r2SCAN gives ordered In0.25Ga0.75P0.5Sb0.5 (C2) a CBM effective mass of 0.07 m0.

r2SCAN predicts that TaZr3Mo3Al (R3) (remark: doubtful) has an ab-plane electron-phonon resistivity at 300 K of 145.2 μΩ·cm, a c-axis electron-phonon resistivity at 300 K of 183.4 μΩ·cm, an electron-phonon coupling strength λ of 0.977 and an electron mean free path (EMFP) at 300 K of 1.370 nm.

r2SCAN gives ordered Rb0.5Cs0.5Au2P (I-4m2) (remark: doubtful) a CBM effective mass of 0.23 m0.

GLLB-SC gives PbCdS2 (P3m1) a calculated band-gap energy of 2.10 eV.

r2SCAN predicts that K4OI2 (I4/mmm) has a calculated band-gap energy of 1.77 eV.

HSE06 gives ordered Ba0.5Sr0.25Ca0.25Te (P2/m) a calculated lowest direct bandgap of 2.297 eV.

PBEsol gives VZr3Ti2N6 (P-3m1) (lattice fixed to that of HfZr3Ti2N6) a DOS near EF (about ±0.4 eV) of 0.511 states/eV per atom.

rVV10 gives C2H6Zn (P21/c) (under 1 GPa pressure) a lowest optical-branch frequency at the BZ center (negative for an imaginary mode) of 61.55 1/cm.

LDA gives Tl2SCl4IBr (I4mm) a harmonic average of the effective mass of holes over crystal directions of 0.556 m0.

r2SCAN gives TiNbWAl (I4/mmm) an E_f of -0.25 eV atom⁻¹.

DD-RSH-CAM predicts that ordered Ba0.5Ca0.5Se (P63/mmc) (lattice fixed to that of BaCaS2) has a calculated band-gap energy of 2.79 eV.

PET-OMat-S (machine-learned potential) gives MgMnCo4Au2N2 (I4/mmm) a bulk elastic modulus of 166 GPa.

r2SCAN predicts that InGaBAs3 (Imm2) has a lattice parameter a of 3.847 Å, a length of lattice vector b of 3.848 Å, a c lattice constant of 17.18 Å, a ρ of 5.486 g/cc and a mean NN distance of 2.342 Å.

HSE06 gives Li3Nb3FeOs2Sn3 (Imm2) an average volume per atom of 15.1 Å3/atom.

r2SCAN gives KHClI (Pm) (remark: doubtful) a harmonic average of the effective mass of holes over crystal directions of 1.458 m0.

HSE06 predicts that CrCoPd2 (P4/mmm) (remark: doubtful: it relaxed to a cell whose proportions differ from the given one's by over 8%) has a calculated band-gap energy of 0.00 eV.

r²SCAN+D3(BJ) gives ordered Cs0.5Rb0.5LaO2 (P-6m2) a static relative permittivity of 18.1.

r2SCAN gives ScMnNiPt (F-43m) a lowest optical-branch frequency at the BZ center (negative for an imaginary mode) of 114.0 1/cm.

HSE06 predicts that Cs2SrSn2S4 (C2/m) has an average volume per atom of 32.9 Å3/atom.

PBEsol predicts that Al2Si2S3O3 (P1) (remark: doubtful: the cell and its end members may not have kept one structure) has a formation energy referenced to the P-31m phases of AlSiO3 and AlSiS3 of 98.65 meV per atom.

Experiment gives SiC (R3m) a volume of 10.33 Å³/atom (diffraction). PBEsol+D3(BJ) predicts that SiC (Cmmm) has an average volume per atom of 14.4 Å3/atom.

HSE06 predicts that BaSrZr2O6 (Imm2) has a ρ of 5.852 g/cc, a mean NN distance of 2.198 Å, a lattice parameter a of 5.875 Å, a length of lattice vector b of 8.266 Å, a c lattice constant of 5.883 Å and an average nearest-neighbor distance at the 6-coordinate Zr site of 2.096 Å.

r2SCAN gives V3NbN4 (Pmm2) an E_f of -1.30 eV atom⁻¹.

r2SCAN predicts that PbCaS2 (R-3m) has an average volume per atom of 25.0 Å3/atom.